DFT-HSE06 gives Au₂LaB₂C (I4/mmm) (remark: without LO-TO splitting) a maximum zone-center phonon frequency (no LO-TO splitting) of 1414 1/cm.
PBEsol+D3(BJ)-ATM+SOC gives AlGaBeTe₄ (I4̄) (+1.6% equibiaxial strain in (001)) (remark: without LO-TO splitting) a maximum zone-center phonon frequency (no LO-TO splitting) of 472 1/cm.
DFT-PBEsol predicts that AlNiPdTi (F4̄3m) (remark: without LO-TO splitting) has a maximum zone-center phonon frequency (no LO-TO splitting) of 296 1/cm.
DFT-r2SCAN gives Mg₃STe₂ (P3̄m1) ((101̄0) in-plane biaxial strain of +2%, no out-of-plane cell relaxation) (remark: without LO-TO splitting) a maximum zone-center phonon frequency (no LO-TO splitting) of 296 1/cm.
DFT-r2SCAN gives AlAg₂Pd₂ (I4/mmm) (remark: without LO-TO splitting) a maximum zone-center phonon frequency (no LO-TO splitting) of 332 1/cm.
PET-OMat-S (machine-learned potential) gives ordered Cu₅Sn₀.₅Ge₀.₅ (C2/m) (at a pressure of 6 GPa) (remark: without LO-TO splitting) a maximum zone-center phonon frequency (no LO-TO splitting) of 253 1/cm.
DFT-PBEsol gives CuAuSi (F4̄3m) (remark: without LO-TO splitting) a maximum zone-center phonon frequency (no LO-TO splitting) of 292 1/cm.
r2SCAN+D3(BJ) gives beta-As2Te3 (R-3m) (-4.5% uniaxial strain along [0001]) (remark: without LO-TO splitting) a maximum zone-center phonon frequency (no LO-TO splitting) of 200 1/cm. When unstrained As2Te3 (R-3m) is measured, the highest zone-centre phonon is 198.3 cm⁻¹ (powder, 295 K, Raman scattering).
MACE-MPA-0 (machine-learned potential) gives MoVW₂ (Fm3̄m) (cell parameters taken from Nb₂VMo) (remark: without LO-TO splitting) a maximum zone-center phonon frequency (no LO-TO splitting) of 234 1/cm.
DFT-HSE06 gives Al₂PtNb (P4/mmm) (+1.5% strain along [001], no Poisson relaxation) (remark: without LO-TO splitting) a maximum zone-center phonon frequency (no LO-TO splitting) of 335 1/cm.
PET-OMAD-S (machine-learned potential) gives SnCdPbS₃ (P3m1) (remark: without LO-TO splitting) a maximum zone-center phonon frequency (no LO-TO splitting) of 258 1/cm.
PET-MAD-S 1.6 (machine-learned potential) predicts that CdBe4S4Se (R3m) (remark: without LO-TO splitting) has a maximum zone-center phonon frequency (no LO-TO splitting) of 634 1/cm.